Relaxed structures from a DFT study of interstitial Cu in BN (P63/mmc)

They can include metastable forms and reference structures, such as a clean host or a free molecule. Learned potentials proposed many of the starting structures, and made any amorphous part.

A periodic cell (B48CuN48, charge -3), relaxed in DD-RSH-CAM with forces of up to 0.10 eV/Å left:
97
Lattice="3.7508 -6.4965 6.5286 -7.5016 0 6.5286 -5.001 -8.662 0" pbc="T T T"
N -5.001 -5.751 1.696
N -2.503 -5.756 1.728
B -3.752 -5.034 1.699
N -3.752 -3.597 1.671
B -5 -7.197 1.837
B -2.527 -7.215 1.775
B -1.25 -5.01 1.768
B -2.5 -2.87 1.812
N -6.229 -7.932 1.894
N -3.77 -7.928 1.912
N -1.253 -3.575 1.899
N -2.476 -1.44 1.868
B -3.864 -9.427 2.029
B -0.001 -2.758 2.038
B -1.134 -0.767 2.023
N -5 -10.096 2.895
B -5.001 -10.092 4.496
B -6.27 -3.602 4.615
N -5.01 -2.867 4.717
B -5.011 -1.405 4.656
N -8.757 -9.36 4.828
B -8.757 -7.921 4.823
N -0.007 -7.2 4.815
B -7.505 -5.761 4.798
N -6.25 -5.049 4.767
N 1.245 -5.041 4.84
B -3.763 -3.58 4.846
B -3.767 -12.258 4.891
N -5.004 -11.555 4.921
N -2.5 -11.536 4.882
B -7.5 -10.073 4.888
B -2.502 -10.081 4.914
N -6.271 -9.357 4.913
N -3.728 -9.36 4.917
N -1.236 -9.365 4.912
B -6.261 -7.938 4.911
B -3.745 -7.941 4.941
B -1.247 -7.921 4.907
N -7.509 -7.197 4.893
N -5.001 -7.206 4.92
B -5.005 -5.768 4.867
B -2.503 -5.756 4.947
B -0.001 -5.759 4.874
N -3.756 -5.034 4.896
B -1.242 -3.588 4.932
N -2.507 -2.868 4.902
N -2.497 -7.197 4.962
N -1.255 -5.041 4.955
Cu -7.501 -1.417 6.848
N -6.247 -12.261 8.101
N -3.74 -12.265 8.141
B -7.503 -11.537 8.128
B -4.993 -11.54 8.085
B -2.496 -11.53 8.143
N -7.518 -10.093 8.131
N -5.008 -10.095 8.055
N -2.5 -10.087 8.063
B -6.261 -9.369 8.071
B -3.756 -9.365 8.065
B -1.245 -9.371 8.116
N -6.262 -7.922 8.087
N -3.75 -7.92 8.051
N -1.233 -7.93 8.11
B -5.004 -7.194 8.105
B -2.491 -7.205 8.104
N -2.494 -5.757 8.081
N -5.01 -5.743 8.113
B -3.75 -5.036 8.116
B -1.234 -5.048 8.119
B -3.718 -13.721 8.246
B -8.788 -9.381 8.246
N -8.767 -7.928 8.232
B -7.515 -7.199 8.171
B 0.037 -7.22 8.233
N -7.506 -5.751 8.228
N 0.018 -5.769 8.191
B -6.26 -5.003 8.242
N -3.746 -3.597 8.173
B -5 -2.87 8.327
N -10.026 -10.101 8.403
N -6.251 -3.571 8.403
N -3.748 -9.417 10.964
N -5.041 -7.18 10.996
N -2.467 -7.178 10.994
B -7.494 -14.435 11.143
B -4.978 -10.094 11.124
N -8.755 -13.702 11.233
N -6.243 -9.364 11.224
B -6.245 -7.904 11.172
B -5.018 -5.775 11.182
N -6.25 -13.691 11.277
B -8.757 -12.265 11.341
B -6.25 -12.256 11.301
N -7.501 -11.531 11.338
N -5.003 -11.54 11.261
B -7.485 -10.082 11.347
B -3.75 -7.936 11.385

A periodic cell (B48CuN48, charge +2, net moment 1 μB), relaxed in HSE06:
97
Lattice="3.7508 -6.4965 6.5286 -7.5016 0 6.5286 -5.001 -8.662 0" pbc="T T T"
Cu -5.002 -8.663 0.008
B -1.245 -5.057 1.639
N -1.247 -3.607 1.624
B 0.002 -2.911 1.604
N 0.002 -1.421 1.63
N -6.243 -7.945 1.715
B -2.475 -7.209 1.727
N -2.497 -5.776 1.688
B -3.743 -5.05 1.714
N -3.751 -3.613 1.677
B -2.505 -2.899 1.678
N -2.511 -1.452 1.733
B -3.707 -9.392 1.808
N -3.744 -7.941 1.794
B -4.991 -7.187 1.833
N -5 -5.771 1.762
B -1.29 -0.737 1.784
B -0.016 -5.774 4.847
N 1.239 -5.046 4.802
B -3.757 -12.261 4.882
N -2.499 -11.551 4.934
N -5 -11.545 4.901
B -7.497 -10.105 4.91
B -4.999 -10.101 4.922
B -2.501 -10.099 4.934
N -8.753 -9.381 4.891
N -6.249 -9.381 4.904
N -3.749 -9.381 4.917
N -1.25 -9.383 4.928
B -8.738 -7.938 4.861
B -6.248 -7.937 4.913
B -3.749 -7.936 4.927
B -1.258 -7.939 4.911
N -7.498 -7.214 4.887
N -5 -7.215 4.91
N -2.501 -7.215 4.923
N -0.004 -7.217 4.864
B -7.5 -5.771 4.879
B -4.998 -5.771 4.912
B -2.503 -5.771 4.917
N -6.25 -5.05 4.887
N -3.75 -5.047 4.919
N -1.253 -5.049 4.894
B -6.247 -3.615 4.851
B -3.745 -3.608 4.911
B -1.251 -3.606 4.905
N -5.002 -2.884 4.888
N -2.499 -2.883 4.915
B -4.98 -1.455 4.875
B -5.004 -7.225 8.147
N -7.502 -5.777 8.146
B -6.252 -5.061 8.14
N -6.254 -3.609 8.141
B -3.772 -13.706 8.199
N -6.253 -12.278 8.16
N -3.752 -12.277 8.185
B -7.501 -11.555 8.17
B -5.007 -11.552 8.163
B -2.506 -11.546 8.223
N -7.499 -10.112 8.181
N -5.002 -10.113 8.155
N -2.503 -10.111 8.187
B -8.736 -9.387 8.228
B -6.249 -9.389 8.158
B -3.755 -9.39 8.162
B -1.254 -9.389 8.196
N -8.749 -7.944 8.211
N -6.253 -7.945 8.151
N -3.753 -7.946 8.165
N -1.254 -7.946 8.188
B -7.496 -7.222 8.164
B -2.505 -7.224 8.162
B -0.015 -7.221 8.213
N -5.004 -5.78 8.157
N -2.504 -5.78 8.171
N 0 -5.779 8.183
B -3.754 -5.059 8.152
B -1.257 -5.056 8.165
N -3.752 -3.615 8.174
B -4.995 -2.899 8.193
N -9.992 -10.114 8.274
B -3.761 -7.973 11.24
B -7.464 -14.423 11.291
N -6.242 -13.71 11.341
N -3.753 -9.39 11.312
B -6.278 -7.952 11.347
N -5.009 -7.22 11.281
B -5.046 -5.768 11.267
N -8.755 -13.739 11.444
B -6.248 -12.263 11.396
N -7.506 -11.554 11.45
N -5.003 -11.547 11.397
B -7.508 -10.104 11.435
B -5.01 -10.111 11.36
N -6.256 -9.384 11.386
N -2.509 -7.215 11.359
B -8.755 -12.25 11.47

A periodic cell (B48CuN48, charge +1), relaxed in HSE06 with forces of up to 0.17 eV/Å left:
97
Lattice="3.7508 -6.4965 6.5286 -7.5016 0 6.5286 -5.001 -8.662 0" pbc="T T T"
B -2.484 -7.214 1.71
N -4.996 -5.773 1.745
N -2.494 -5.776 1.681
B -3.743 -5.053 1.699
B -1.242 -5.056 1.659
N -3.747 -3.614 1.675
N -1.246 -3.61 1.689
B -2.501 -2.897 1.72
B 0.007 -2.906 1.714
B -3.727 -9.39 1.8
N -6.249 -7.943 1.815
N -3.741 -7.94 1.793
B -4.988 -7.201 1.82
N -2.506 -1.452 1.79
N 0.006 -1.449 1.799
B -1.268 -0.742 1.867
B -3.753 -12.261 4.843
N 0.001 -7.215 4.847
B -0.007 -5.771 4.83
N 1.243 -5.043 4.764
B -4.986 -1.449 4.845
N -4.999 -11.546 4.897
N -2.498 -11.547 4.869
B -7.497 -10.106 4.916
B -4.998 -10.103 4.922
B -2.497 -10.101 4.907
N -8.748 -9.383 4.893
N -6.248 -9.382 4.92
N -3.747 -9.382 4.922
N -1.246 -9.382 4.904
B -8.744 -7.94 4.884
B -6.248 -7.938 4.928
B -3.747 -7.938 4.932
B -1.252 -7.939 4.897
N -7.498 -7.216 4.912
N -4.997 -7.217 4.929
N -2.497 -7.216 4.921
B -7.498 -5.773 4.899
B -4.997 -5.773 4.924
B -2.5 -5.773 4.917
N -6.248 -5.052 4.903
N -3.748 -5.051 4.924
N -1.249 -5.05 4.892
B -6.244 -3.614 4.855
B -3.746 -3.61 4.911
B -1.249 -3.607 4.904
N -4.998 -2.887 4.876
N -2.498 -2.886 4.918
Cu 3.368 -6.582 6.541
N -6.246 -7.941 8.147
N -3.746 -7.944 8.148
B -4.996 -7.221 8.139
B -3.746 -5.055 8.145
N -6.248 -12.273 8.162
N -3.748 -12.272 8.216
B -7.498 -11.551 8.159
B -5 -11.548 8.174
B -2.499 -11.547 8.225
N -9.994 -10.108 8.243
N -7.497 -10.108 8.163
N -4.998 -10.107 8.155
N -2.495 -10.109 8.177
B -8.741 -9.385 8.199
B -6.247 -9.385 8.15
B -3.747 -9.389 8.156
B -1.246 -9.386 8.186
N -8.747 -7.942 8.191
N -1.248 -7.943 8.177
B -7.495 -7.221 8.159
B -2.498 -7.22 8.15
B -0.005 -7.222 8.241
N -7.497 -5.778 8.16
N -4.997 -5.777 8.15
N -2.495 -5.776 8.151
N 0.004 -5.778 8.218
B -6.248 -5.057 8.159
B -1.248 -5.052 8.171
N -6.246 -3.612 8.188
N -3.748 -3.612 8.16
B -4.993 -2.891 8.196
B -3.763 -13.706 8.261
B -3.738 -7.961 11.248
B -5.019 -5.75 11.225
B -7.482 -14.428 11.284
N -8.747 -13.71 11.28
N -3.747 -9.389 11.318
B -6.267 -7.947 11.331
N -4.999 -7.216 11.252
N -2.493 -7.218 11.287
N -6.245 -13.712 11.37
B -8.749 -12.254 11.363
B -6.247 -12.267 11.395
N -7.498 -11.547 11.402
N -4.998 -11.547 11.41
B -7.501 -10.103 11.409
B -5 -10.109 11.364
N -6.248 -9.381 11.375

A periodic cell (B48CuN48, charge +1), relaxed in HSE06 with forces of up to 0.18 eV/Å left:
97
Lattice="3.7508 -6.4965 6.5286 -7.5016 0 6.5286 -5.001 -8.662 0" pbc="T T T"
N -6.262 -7.937 1.742
N -3.758 -7.944 1.71
B -5.008 -7.217 1.707
B -2.503 -7.223 1.67
N -5.006 -5.779 1.653
N -2.508 -5.781 1.677
B -3.757 -5.058 1.671
B -1.257 -5.07 1.724
N -3.758 -3.613 1.681
B -3.736 -9.376 1.761
N -1.262 -3.622 1.816
B -2.519 -2.896 1.775
N -2.517 -1.447 1.771
N -0.01 -1.449 1.836
B -1.282 -0.705 1.818
B 0.002 -2.925 1.867
N -0.01 -7.222 4.841
B -7.511 -5.776 4.85
B -6.242 -3.62 4.783
N -5.01 -2.884 4.807
B -4.996 -1.441 4.755
B -3.754 -12.272 4.916
N -5.007 -11.556 4.933
N -2.507 -11.546 4.908
B -7.51 -10.107 4.907
B -5.012 -10.111 4.944
B -2.515 -10.103 4.916
N -8.758 -9.38 4.851
N -6.26 -9.384 4.928
N -3.766 -9.384 4.933
N -1.26 -9.388 4.882
B -8.758 -7.936 4.852
B -6.258 -7.939 4.919
B -3.759 -7.939 4.93
B -1.265 -7.945 4.884
N -7.508 -7.216 4.889
N -5.009 -7.217 4.925
N -2.508 -7.218 4.918
B -5.006 -5.775 4.9
B -2.508 -5.776 4.921
B -0.012 -5.777 4.882
N -6.26 -5.052 4.855
N -3.758 -5.052 4.91
N -1.257 -5.053 4.922
N 1.24 -5.056 4.877
B -3.758 -3.611 4.884
B -1.26 -3.61 4.933
N -2.511 -2.888 4.916
Cu -7.957 -1.924 6.497
N -6.259 -12.272 8.122
N -3.758 -12.272 8.147
B -7.508 -11.551 8.135
B -5.009 -11.551 8.121
N -7.509 -10.108 8.136
N -5.007 -10.108 8.11
N -2.506 -10.11 8.128
B -6.258 -9.387 8.114
B -3.756 -9.389 8.102
N -6.257 -7.943 8.122
N -3.757 -7.944 8.11
N -1.258 -7.943 8.139
B -5.007 -7.221 8.114
B -2.507 -7.218 8.111
N -5.007 -5.779 8.147
N -2.507 -5.776 8.113
B -3.756 -5.055 8.138
B -1.259 -5.052 8.128
B -3.764 -13.711 8.195
B -2.506 -11.553 8.15
N -10.008 -10.11 8.239
B -8.754 -9.386 8.175
B -1.258 -9.386 8.155
N -8.759 -7.944 8.168
B -7.507 -7.225 8.156
B -0.017 -7.215 8.198
N -7.507 -5.781 8.206
N -0.008 -5.775 8.168
B -6.254 -5.066 8.225
N -3.758 -3.612 8.164
B -5 -2.893 8.247
N -6.249 -3.622 8.32
B -3.74 -7.913 11.083
N -3.759 -9.376 11.23
N -5.011 -7.216 11.223
N -2.494 -7.209 11.162
B -7.505 -14.425 11.271
N -8.759 -13.716 11.329
N -5.011 -11.547 11.339
B -5.026 -10.119 11.259
N -6.266 -9.386 11.281
B -6.278 -7.943 11.271
B -5.012 -5.758 11.316
N -6.259 -13.712 11.352
B -8.764 -12.271 11.389
B -6.264 -12.271 11.359
N -7.513 -11.551 11.377
B -7.52 -10.112 11.361

A periodic cell (B48CuN48, charge +1), relaxed in DD-RSH-CAM with forces of up to 0.13 eV/Å left:
97
Lattice="3.7508 -6.4965 6.5286 -7.5016 0 6.5286 -5.001 -8.662 0" pbc="T T T"
B -2.482 -7.215 1.702
N -4.993 -5.775 1.739
N -2.492 -5.775 1.687
B -3.739 -5.053 1.708
B -1.24 -5.057 1.674
N -3.743 -3.612 1.705
N -1.242 -3.611 1.728
B 0.008 -2.901 1.749
B -3.725 -9.384 1.8
N -3.739 -7.939 1.781
B -4.977 -7.202 1.826
B -2.496 -2.9 1.772
N 0.007 -1.443 1.844
N -6.242 -7.944 1.86
N -2.502 -1.453 1.863
B -1.261 -0.744 1.977
N 1.251 -5.043 4.738
B -3.748 -12.259 4.831
N -2.495 -11.545 4.849
N 0.006 -7.215 4.811
B -0.001 -5.77 4.806
N -4.995 -11.545 4.902
B -7.496 -10.106 4.93
B -4.994 -10.102 4.932
B -2.494 -10.1 4.895
N -8.746 -9.381 4.905
N -6.245 -9.381 4.931
N -3.744 -9.381 4.927
N -1.244 -9.38 4.882
B -8.745 -7.938 4.894
B -6.246 -7.936 4.945
B -3.744 -7.937 4.937
B -1.248 -7.939 4.876
N -7.497 -7.215 4.922
N -4.995 -7.215 4.942
N -2.493 -7.216 4.916
B -7.496 -5.771 4.902
B -4.994 -5.772 4.932
B -2.495 -5.773 4.916
N -6.245 -5.051 4.907
N -3.743 -5.051 4.929
N -1.243 -5.051 4.887
B -6.239 -3.612 4.856
B -3.743 -3.609 4.919
B -1.245 -3.607 4.909
N -4.994 -2.886 4.882
N -2.494 -2.886 4.929
B -4.986 -1.446 4.852
Cu 3.029 -6.709 6.558
B -7.494 -11.548 8.146
N -7.494 -10.105 8.147
N -4.993 -10.108 8.141
B -6.243 -9.385 8.134
B -3.743 -9.386 8.147
N -6.244 -7.941 8.131
N -3.742 -7.941 8.138
B -7.492 -7.218 8.149
B -4.994 -7.22 8.123
N -4.994 -5.775 8.136
B -3.743 -5.051 8.135
N -3.744 -3.608 8.147
N -6.244 -12.272 8.158
N -3.743 -12.275 8.22
B -4.995 -11.549 8.169
B -2.494 -11.548 8.225
N -9.994 -10.106 8.228
N -2.493 -10.108 8.179
B -8.741 -9.383 8.182
B -1.243 -9.386 8.208
N -8.742 -7.94 8.181
N -1.241 -7.942 8.207
B -2.492 -7.218 8.156
N -7.493 -5.774 8.159
N -2.493 -5.775 8.15
B -6.244 -5.053 8.153
B -1.247 -5.051 8.181
N -6.246 -3.607 8.193
B -4.992 -2.889 8.188
B -3.759 -13.707 8.296
B -0.001 -7.219 8.291
N 0.006 -5.775 8.254
N -8.745 -13.707 11.25
B -3.724 -7.959 11.213
N -4.993 -7.213 11.193
B -5.006 -5.741 11.162
B -7.484 -14.429 11.28
B -8.746 -12.256 11.336
B -4.997 -10.107 11.341
N -6.245 -9.379 11.337
N -3.742 -9.386 11.305
B -6.265 -7.947 11.277
N -2.491 -7.216 11.286
N -6.246 -13.711 11.372
B -6.246 -12.266 11.383
N -7.496 -11.545 11.378
N -4.996 -11.545 11.399
B -7.499 -10.102 11.38

A periodic cell (B48CuN48, charge +1), relaxed in DD-RSH-CAM:
97
Lattice="3.7508 -6.4965 6.5286 -7.5016 0 6.5286 -5.001 -8.662 0" pbc="T T T"
B -2.485 -7.21 1.708
N -4.999 -5.77 1.705
N -2.498 -5.774 1.668
B -1.247 -5.052 1.654
B -3.746 -5.048 1.675
N -3.75 -3.608 1.654
N -1.25 -3.606 1.683
B -2.503 -2.889 1.694
B 0 -2.902 1.728
N -2.507 -1.443 1.739
N -6.254 -7.935 1.775
N -3.748 -7.937 1.786
B -5.002 -7.198 1.792
N 0 -1.439 1.813
B -1.276 -0.722 1.829
B -3.723 -9.388 1.854
B -8.751 -7.939 4.838
N 1.242 -5.048 4.812
B -6.25 -3.617 4.807
N -5.004 -2.885 4.833
B -4.992 -1.451 4.795
B -3.756 -12.265 4.863
N -5.004 -11.547 4.899
N -2.504 -11.546 4.869
B -7.504 -10.106 4.892
B -5.004 -10.104 4.915
B -2.503 -10.101 4.9
N -8.757 -9.383 4.851
N -6.255 -9.383 4.906
N -3.754 -9.381 4.912
N -1.253 -9.381 4.895
B -6.255 -7.938 4.907
B -3.754 -7.937 4.922
B -1.255 -7.938 4.895
N -7.505 -7.217 4.881
N -5.005 -7.216 4.915
N -2.503 -7.217 4.913
N -0.001 -7.217 4.859
B -7.505 -5.774 4.863
B -5.003 -5.773 4.902
B -2.504 -5.774 4.909
B -0.01 -5.773 4.855
N -6.254 -5.053 4.868
N -3.753 -5.051 4.903
N -1.253 -5.051 4.896
B -3.752 -3.611 4.884
B -1.254 -3.608 4.901
N -2.505 -2.886 4.9
Cu -7.4 -0.327 6.516
N -6.252 -12.268 8.14
B -5.003 -11.545 8.144
N -4.998 -10.104 8.131
N -2.499 -10.104 8.147
B -6.247 -9.382 8.138
B -3.749 -9.383 8.131
N -6.25 -7.938 8.136
N -3.752 -7.938 8.13
B -5.002 -7.216 8.124
B -2.501 -7.216 8.131
N -5.001 -5.772 8.139
N -2.502 -5.772 8.135
B -3.751 -5.049 8.138
B -1.253 -5.047 8.145
B -3.762 -13.705 8.218
N -3.751 -12.268 8.174
B -7.5 -11.546 8.153
B -2.501 -11.544 8.185
N -7.5 -10.103 8.164
B -8.742 -9.381 8.22
B -1.25 -9.383 8.161
N -8.748 -7.938 8.2
N -1.251 -7.939 8.157
B -7.496 -7.215 8.159
B -0.007 -7.214 8.2
N -7.501 -5.772 8.159
N -0.002 -5.771 8.18
B -6.251 -5.053 8.159
N -6.253 -3.606 8.206
N -3.752 -3.606 8.161
B -4.997 -2.89 8.221
N -9.994 -10.106 8.291
B -7.491 -14.417 11.227
B -3.759 -7.967 11.172
N -5.003 -7.215 11.249
N -2.507 -7.216 11.237
B -5.021 -5.757 11.247
N -8.756 -13.71 11.268
N -6.251 -13.71 11.315
B -8.756 -12.257 11.35
B -5.01 -10.11 11.326
N -3.754 -9.393 11.26
B -6.267 -7.945 11.331
B -6.254 -12.264 11.353
N -7.505 -11.547 11.372
N -5.004 -11.548 11.371
B -7.508 -10.103 11.391
N -6.255 -9.381 11.357

A periodic cell (B48CuN48, net moment 1 μB), relaxed in r2SCAN+rVV10:
97
Lattice="3.7508 -6.4965 6.5286 -7.5016 0 6.5286 -5.001 -8.662 0" pbc="T T T"
B -2.493 -7.214 1.686
N -4.988 -5.766 1.746
N -2.489 -5.769 1.679
B -3.739 -5.047 1.713
B -1.239 -5.041 1.676
N -3.741 -3.606 1.739
N -3.74 -7.936 1.801
N -1.237 -3.601 1.79
B 0.022 -2.884 1.845
B -3.73 -9.385 1.856
B -4.99 -7.204 1.871
B -2.496 -2.884 1.862
B -1.237 -0.715 1.882
N -6.24 -7.902 2.018
N -2.516 -1.453 2.008
N 0.04 -1.455 2.011
N 0.005 -7.21 4.687
N 1.258 -5.04 4.701
B -3.741 -12.261 4.846
B -1.242 -7.934 4.826
B 0.006 -5.765 4.75
B -6.236 -3.605 4.828
B -4.985 -1.436 4.847
N -2.488 -11.542 4.862
B -2.489 -10.098 4.908
N -8.742 -9.376 4.95
N -1.236 -9.377 4.853
B -8.741 -7.933 4.933
N -2.486 -7.211 4.914
B -7.49 -5.768 4.913
B -4.988 -5.768 4.949
B -2.487 -5.768 4.919
N -6.24 -5.045 4.91
N -3.737 -5.046 4.943
N -1.235 -5.047 4.886
B -3.738 -3.602 4.942
B -1.238 -3.602 4.945
N -4.99 -2.879 4.88
N -4.987 -11.545 4.952
B -7.489 -10.098 4.978
B -4.989 -10.099 4.977
N -6.239 -9.377 5.005
N -3.736 -9.377 4.97
B -6.24 -7.934 4.983
B -3.739 -7.933 4.964
N -7.492 -7.209 4.97
N -4.988 -7.21 4.981
N -2.488 -2.882 4.98
Cu 2.52 -7.207 6.397
N -6.237 -12.267 8.144
B -7.487 -11.544 8.121
N -7.488 -10.1 8.111
N -4.987 -10.099 8.099
N -2.487 -10.101 8.148
B -6.238 -9.377 8.081
B -3.736 -9.379 8.098
N -8.743 -7.934 8.144
N -6.242 -7.933 8.062
N -3.737 -7.934 8.064
B -7.494 -7.21 8.098
B -4.989 -7.211 8.051
B -2.485 -7.213 8.119
N -7.491 -5.766 8.126
N -4.988 -5.767 8.063
N -2.484 -5.769 8.112
B -6.239 -5.044 8.124
B -3.735 -5.046 8.088
N -3.737 -3.603 8.118
N -3.74 -12.261 8.245
B -4.987 -11.543 8.158
B -2.487 -11.542 8.224
N -9.984 -10.101 8.239
B -8.738 -9.378 8.157
B -1.237 -9.379 8.209
N -1.241 -7.935 8.217
B -1.23 -5.05 8.179
N -6.236 -3.605 8.218
B -4.986 -2.882 8.191
N 0.016 -5.77 8.304
B -3.736 -13.699 8.383
B 0.006 -7.219 8.367
N -4.988 -7.211 10.936
B -6.259 -7.943 11.108
B -3.718 -7.945 11.115
B -4.99 -5.745 11.118
N -8.736 -13.702 11.208
N -6.242 -9.382 11.202
N -3.735 -9.384 11.211
N -2.481 -7.21 11.226
B -7.484 -14.426 11.267
B -8.741 -12.26 11.329
B -7.492 -10.101 11.323
B -4.989 -10.105 11.254
N -6.241 -13.707 11.392
B -6.24 -12.263 11.381
N -7.49 -11.542 11.365
N -4.989 -11.54 11.38
